## MgBe4Te5 [P3m1]
r2SCAN+rVV10 results
magnetization M: 0.00 μB per atom

## Ca3La2Ag3TiF18 [P1]
r2SCAN meta-GGA results
remark: the magnetic order is undecided
magnetization M: 0.04 μB per atom

## Cd2 Cu1 In1 Se4 [I-42m, #121]
r2SCAN meta-GGA results
elastic shear modulus: 19 GPa
elastic modulus: 50 GPa

## chalcopyrite BeSiAs2 [I-42d]
derived from HSE06, and from the study of doping limits (r2SCAN, against HSE06's band edges) results
doping-limit window width: 1.85 eV

## Al1 Pr1 Zn1 [C2/m, #12], (20-1) face
r2SCAN meta-GGA results
work function Φ: 3.11 eV

## ordered Hg<sub>0.2</sub>Cd<sub>0.8</sub>S [R3m, #160]
derived from HSE06, and from the study of doping limits (r2SCAN+rVV10, against HSE06's band edges) results
doping-limit window width: 1.79 eV

## thallium iridate pyrochlore
r2SCAN meta-GGA results
magnetization M: 0.18 μB per atom

## Ag3 As2 Sr1 [C2/m, #12]
r2SCAN+rVV10 results
elastic shear modulus: 26 GPa
elastic modulus: 69 GPa

## Mg1 Pd2 Sn2 [Pmmn, #59]
r2SCAN meta-GGA results
elastic shear modulus: 36 GPa
elastic modulus: 96 GPa

## scandium monotelluride (ScTe) [Fm-3m, #225]
r2SCAN meta-GGA results
B<sub>0</sub>: 68 GPa

## Mn3 O6 W1 [R-3, #148]
r2SCANh results
volume per atom: 11.8 Å3/atom
experiment: volume = 11.96 Å³/atom (diffraction)

## Au1 Bi1 K2 [Cmcm, #63]
r2SCAN+rVV10 results
magnetization M: 0.00 μB per atom